{"compound": "tetragonal zircon bismuth vanadate", "method": "revPBE+D3", "bulk modulus B [GPa]": 116, "measured": "BiVO4 (C2/c): bulk modulus 150 GPa"}
{"compound": "delta-titanium hydride", "method": "OFR2", "lattice parameter along the a axis [Å]": 4.382, "measured": "a = 4.44 Å (fcc, made by self-propagating combustion synthesis, X-ray diffraction)"}
{"compound": "hexagonal La2O3", "space_group": "P-3m1", "method": "rev-vdW-DF2", "lattice parameter along the a axis [Å]": 3.928, "c-axis lattice parameter [Å]": 6.096, "measured": "a = 3.93, c = 6.12 Å (hexagonal La2O3 type, X-ray diffraction)"}
{"compound": "GdMnO3", "space_group": "Pnma", "method": "DFT (PBEsol)", "atomic volume [A^3/atom]": 11.2, "measured": "volume 11.59 Å³/atom (diffraction)"}
{"compound": "tetragonal barium molybdate", "method": "r2SCAN meta-GGA", "remark": "of the electrons alone, at long wavelengths", "optical index n": 1.84, "birefringence δ": 0.00683}
{"compound": "YPtSb", "space_group": "F-43m", "method": "DFT (PBE)", "formation enthalpy [eV atom⁻¹]": -1.22}
{"compound": "stibnite antimony trisulfide", "space_group": "Pnma, no. 62", "method": "RPBE", "remark": "it relaxed far from the starting structure; from a calculation that gave no moduli", "elastic constant C11 [GPa]": 2.2, "elastic constant C12 [GPa]": 1.5, "elastic constant C13 [GPa]": 1.5, "elastic constant C33 [GPa]": 11.8, "elastic constant C44 [GPa]": 14.9, "elastic constant C66 [GPa]": -0.4}
{"compound": "Sr2CuO2Br2", "space_group": "I4/mmm, no. 139", "method": "r²SCANh", "lattice parameter along the a axis [Å]": 3.971, "c-axis lattice parameter [Å]": 17.977, "measured": "a = 3.991, c = 17.136 Å (single crystal, single-crystal X-ray diffraction)"}